[HSE06 hybrid DFT] CeCdN2 (P3m1, trigonal): calculated band gap Eg = 2.69 eV
[r2SCAN meta-GGA] Zr4CN3 (P3m1): mass density = 7.05 g cm⁻³, formation energy with respect to competing phases = 42 meV/atom, energy of cohesion = 7.30 eV per atom, Fermi-level density of states = 0.33 per eV per atom
[a learned potential, in random cells that it relaxed and DFT didn't] TiTa3 (Fm-3m, cubic), pair: Ta Ti: ordering energy ΔE_ord from a machine-learned interatomic potential, in cells optimised with that potential and not with DFT = -7 meV/atom
[r2SCAN+rVV10] TiSnO3 (R-3c, rhombohedral): average volume per atom = 11.8 Å3/atom
[r2SCAN, from the optical spectrum] Y5Ge2Te2 (Cmce, orthorhombic): free-carrier plasma frequency ωp = 1.97 eV
[r2SCAN+rVV10] silver(I) chloride (P4/nmm, tetragonal): electron density-of-states effective mass = 0.28 mₑ, hole DOS mass = 4.83 mₑ, smallest splitting between the lowest and next conduction bands near the conduction band minimum = 1.82 eV, electron effective mass in the lightest direction = 0.27 mₑ, m*e along the heaviest axis = 0.31 mₑ, energy separation between the CBM and the opposite-spin conduction band edge = 0.00 eV [measured: AgCl (Fm-3m): electron mass = 0.3988 m_e (cyclotron resonance)]
[Boltzmann equation in r2SCAN+rVV10] LuZnPO (R-3m), temperature: 300: direction-averaged lattice thermal conductivity κL at room temperature from dispersion-corrected r2SCAN = 6.9 W m⁻¹ K⁻¹, κ_lat along the lowest-conductivity axis (T = 300 K, BTE, r²SCAN) = 4.53 W m⁻¹ K⁻¹, ratio of maximum to minimum directional lattice thermal conductivity at room temperature from the Boltzmann transport equation with the r2SCAN functional = 1.80, average frequency-normalised phonon linewidth at room temperature (Boltzmann transport, r2SCAN) = 1.79 %, relative coherence contribution to the lattice thermal conductivity at room temperature (BTE, r2SCAN) = 2.49 %
[r2SCAN meta-GGA] BiGaO3 (Cm): r2SCAN high-frequency relative permittivity = 5.07